Computed values

| Crystal | Space group | Functional | Atomic volume [Å3/atom] | expt. |
|---|---|---|---|---|
| delafossite silver aluminate | R-3m, #166 | PET-OMat-S+D3(BJ) (machine-learned potential) | 11 | AgAlO2 (P63/mmc): volume = 11.09 Å³/atom (diffraction) |
| Co2CuAl | I4/mmm, #139 | PET-OMat-S (machine-learned potential) | 12 | - |